LiW2N4H3 (P3m1); vdW-DF3-opt2; cell volume per atom: 9.4 A^3/atom
Sc3Zr (P63/mmc); DFT (PBEsol); cell volume per atom: 23.1 A^3/atom
RbSnCl2F (Cmcm); r2SCAN+rVV10; cell volume per atom: 29.9 A^3/atom
YRh2Si (R-3m); r2SCAN+rVV10; cell volume per atom: 16.4 A^3/atom
Ca3Au3BiAs2 (P-62m); r2SCAN meta-GGA; cell volume per atom: 22.8 A^3/atom
Mg2AgGe (Fm-3m); r2SCAN meta-GGA; cell volume per atom: 18.4 A^3/atom
gamma-GaSe (R3m); optB86b-vdW; cell volume per atom: 24.9 A^3/atom [measured: GaSe (P63/mmc): volume 24.24 Å³/atom (diffraction)]
BaHg2O2 (Cmcm); r2SCAN+rVV10; cell volume per atom: 21.4 A^3/atom
LiBe2Zn2P3 (R-3m); r2SCAN meta-GGA; cell volume per atom: 15.6 A^3/atom
SrPt2 (Fd-3m); r2SCAN meta-GGA; cell volume per atom: 19.9 A^3/atom
ordered W0.5Mo0.5S2 (Cm); r2SCAN+rVV10; cell volume per atom: 18.2 A^3/atom
La2RuH6 (Fm-3m); r2SCAN meta-GGA; cell volume per atom: 11.8 A^3/atom